First-principles data

beta′-molybdenum(VI) oxide, Lu_{Mo} defect (site 1 of 2), 1-in-8 replacement by RS-DDH (remark: doubtful) => calculated largest gap near EF 1.897 eV [experiment: undoped MoO3 (orthorhombic layered, Pnma): band gap 3.0 eV]
hafnium disulphide (HfS2) (No. 227), (001) slab, film thickness 5.1 Å by HLE17 => calculated VBM–CBM gap 1.78 eV [experiment: bulk HfS2 (1T layered, P-3m1): band gap 2.0 eV]
In2Al4As5Sb (P3m1), Sn substituting for Al (site 2 of 4), 1 in 16 by HSE => calculated highest occupied to lowest unoccupied eigenvalue gap 0.000 eV
ordered Sn1.25Si0.75GeC (No. 8) by PET-MAD-S 1.6 (machine-learned potential) => formation energy per atom 0.38 eV atom⁻¹
Au3Cu2 (No. 166), Cd_{Au} defect (next to 9 Au and 3 Cu), 1-in-21 replacement by r²SCAN => lattice parameter a 2.872 Å, unit cell dimension c 32.49 Å, average distance from the dopant site to its 12 nearest neighbors 2.854 Å, volume change per atom 0.390 %
Ag4Sn2Se5 (C2/m), Ga substituting for Sn, 1 in 6 by HSE => D(E) averaged from about 0.4 eV below to about 0.4 eV above EF 0.356 states/eV per atom
Ru6CoCuAl8 (No. 123), Fe_{Co} defect, 1-in-4 replacement by GGA-PBEsol => D(E) averaged from about 0.4 eV below to about 0.4 eV above EF 0.611 states/eV per atom, DOS spin polarization near EF -8.13 %, largest local magnetic moment (spin contribution) 2.144 μB
CoCu3 (P-6m2), (11-20) surface, 3.7 Å film by r²SCAN => WF 4.45 eV
SrCaS2 (I41/amd) by r²SCAN => hole effective mass (harmonic mean over directions) 0.545 m_e
BaRh2GaAs (I4mm), Bi substituting for As, 1 in 5 by r²SCAN+SOC => D(E) averaged from about 0.4 eV below to about 0.4 eV above EF 0.346 states/eV per atom
NaRhF6(001) (No. 225), film thickness 4.2 Å by HSE => calculated VBM–CBM gap 2.13 eV
ordered KLi2Sb0.5As0.5 (No. 25) by r²SCAN => volume per atom 25.5 Å^3/atom
Cs3RbPb4Br12 (Im-3m) by SCAN => average electron effective mass 0.22 m_e
W5Ag2(110) (No. 12), film thickness 8.7 Å by GGA-PBEsol => surface formation energy 2.86 J/m^2
Sc3RuAl3Sn2 (No. 189), Lu_{Sc} defect, 1-in-9 replacement by HSE => D(E) averaged from about 0.4 eV below to about 0.4 eV above EF 0.195 states/eV per atom
Ta2MoSe4Te2 (No. 156), Sb_{Te} defect (site 2 of 2), 1-in-8 replacement by PET-OMat-S (machine-learned potential) (remark: doubtful: it includes the strain energy of another functional's geometry) => substitutional energy 0.99 eV